DFT results

DFT-r2SCAN run on NaGaSi2O6 (space group #88) finished: average volume per atom = 13.7 Å³/atom; vs experiment: NaGaSi2O6 (C2/c): volume 10.44 Å³/atom (296 K, diffraction)
DFT-r2SCAN run on Ta4N5 (space group I4/m), (310) surface finished: specific surface energy = 1.57 J/m²